Simulation summary

ZrTa₃Si₄ (No. 25)
functional: DFT-PBE
unit cell dimension a: 3.446 Å
lattice parameter b: 7.883 Å
lattice parameter c: 4.893 Å
ρ: 9.325 g/cm^3
avg. NN distance rNN: 2.659 Å

Al₃P₂As (No. 156)
functional: DFT-PBEsol
electron effective mass m*: 0.32 m₀

GaAl₂P₃ (No. 156), under biaxial strain of -2.4% in the (0001) plane, other dimensions fixed
functional: PBEsol+D3
calculated lowest direct bandgap: 2.541 eV

WCoNi2 (F-43m), on the lattice of FeCoNi2
functional: DFT-PBEsol
calculated Eg: 0.00 eV

In₅PAsSb₃ (No. 160)
functional: PET-MAD-S 1.6 (machine-learned potential)
compression modulus: 48 GPa

Na₂SrCdSb₂ (No. 26)
functional: DFT-PBEsol
remark: doubtful: the gap is so narrow that the bands may be inverted
electron effective mass m*: 0.04 m₀

WP₂ (No. 36), (001) biaxial strain, ε = -2.4%
functional: DFT-PBE
calculated Eg: 0.00 eV
experimental value: unstrained WP2 (Cmc21): band gap = 0 eV (a metal, no gap)

Cr₅Te₈ (No. 164)
functional: DFT-PBE
ΔHf: -0.21 eV atom⁻¹

Mg2CdZnTe4 (R3m)
functional: DFT (LDA)
electron effective mass m*: 0.12 m₀

Zn₂SSe (No. 156), at a pressure of 3 GPa
functional: DFT-HSE06
calculated Eg: 2.62 eV

Ca₂BiTaO₆ (No. 123)
functional: DFT-PBEsol
electronic DOS in a window of about ±0.2 eV centered on the Fermi energy: 0.097 states/eV per atom

Pb₂Si₄CGe₅ (No. 156), lattice fixed to that of Sn₂Si₄CGe₅
functional: DFT-r2SCAN
electronic DOS in a window of about ±0.4 eV centered on the Fermi energy: 0.155 states/eV per atom